Compound & Symmetry & System & observed & Functional & Remark & Calculated minimum direct band gap [eV] \\
\hline
CuScO$_2$ & P6$_3$/mmc, No. 194 & fixed CuGaO$_2$ cell & unstrained CuScO2 (3-layer polytype, R-3m): optical gap 3.88 eV (powder, UV-vis absorption spectra) & GW (G0W0@PBEsol) & - & 2.979 \\
vacancy-ordered double perovskite Cs2PtCl6 & Fm-3m & +1.5% biaxial strain in the (001) plane, other dimensions held & unstrained Cs2PtCl6 (Fm-3m): optical gap 2.16 eV (powder) & PBEsol & - & 1.995 \\
InSe & - & sheet, +1.5% biaxial strain in its plane & - & PW91 & - & 1.478 \\
ZrSiC$_2$ & P6$_3$mc, No. 186 & - & - & r2SCAN & - & 1.174 \\
BiSbTe$_3$ & Cc, No. 9 & - & - & HSE06@PBE & - & 0.925 \\
cubic SrHfO$_3$ & Pm$\bar{3}$m, No. 221 & - & SrHfO3 (Pnma): band gap 6.1 eV (film, spectroscopic ellipsometry) & HSE06@PBE & - & 5.858 \\
Ba$_2$ZrSnO$_6$ & P4/mmm, No. 123 & under 3 GPa pressure & BaZr0.5Sn0.5O3 (alloy, Pm-3m) at ambient pressure: band gap 4.2 eV (UV-vis diffuse reflectance at room temperature) & HSE06@PBE & - & 5.139 \\
SnGe3Se4 & Cm & - & - & PBE0 & doubtful: the step to a band edge, which was taken from another method's bands, may not hold here & 0.745 \\